Simulation summary

DFT (LDA) gives the niobium titanium nitride NbTiN2 (space group P4/mmm) a near-Fermi-level density of states (DOS, window half-width ≈ 0.2 eV) of 0.433 states/eV per atom and a mean Fermi speed of 8.359 10⁵ m/s. rigid-ion Morse (force field) predicts that cubic TiO2 (space group Fm-3m) (remark: without LO-TO splitting) has a highest-frequency Γ mode without LO–TO splitting of 678 cm-1. In experiments on TiO2 (rutile, P42/mnm), the highest zone-centre phonon is 826 cm⁻¹ (Raman). DFT (LDA) predicts that SnGe4SeTe4 (space group Cm) ((100)-plane biaxial strain: -2%) (remark: doubtful: the gap is so narrow that the bands may be inverted) has an average electron effective mass of 0.22 m₀. PBE+D3(BJ) predicts that the bismuth telluride Bi2Te3 (space group R-3m) ((0001)-plane biaxial strain: -2.25%, cell clamped out of plane) (remark: doubtful: the gap is so narrow that the bands may be inverted) has a harmonic mean of the directional hole effective masses of 0.039 m₀. Measurements on unstrained Bi2Te3 (R-3m) find a hole mass of 0.2 m_e (300 K). DFT-r2SCAN gives SrCuSb (space group P63/mmc) (+1% uniaxial strain along [0001]) (remark: doubtful) a near-Fermi-level density of states (DOS, window half-width ≈ 0.2 eV) of 0.049 states/eV per atom. GW (G0W0@PBE) gives the magnesium cadmium zinc oxide MgCdZn2O4 (space group P3m1) a computed Eg (direct) of 1.192 eV. revPBE gives the Ti-Ag-Al compound TiAgAl2 (space group P4/mmm) (under 4.5 GPa) a near-Fermi-level density of states (DOS, window half-width ≈ 0.2 eV) of 0.480 states/eV per atom and a mean Fermi speed of 4.584 10⁵ m/s. DFT-PBE predicts that Al3PAs2 (space group P3m1) (on the lattice of Ga3PAs2) has an average electron effective mass of 0.33 m₀. optB88-vdW gives the copper sulfide CuS (space group P4_2/mmc) (-1.6% uniaxial strain parallel to [100]) a mean atomic volume of 18.4 Å3/atom. Measurements on unstrained CuS (P63/mmc) find a volume of 16.97 Å³/atom (diffraction). AM05 predicts that TiPtSi2 (space group Pmmm) has a ΔHf of -0.70 eV per atom. DFT-PBE gives the Mn-Co-Ga compound Mn3Co3Ga2 (space group R-3m) (remark: doubtful) a near-Fermi-level density of states (DOS, window half-width ≈ 0.2 eV) of 0.660 states/eV per atom, a spin polarization P close to the Fermi level of 7.26 % and a maximum local spin moment of 3.023 μ_B. PET-OMat-S (machine-learned potential) predicts that the niobium tungsten vanadium silicide NbW2VSi5 (space group Cm) (remark: without LO-TO splitting) has a highest-frequency Γ mode without LO–TO splitting of 402 cm-1.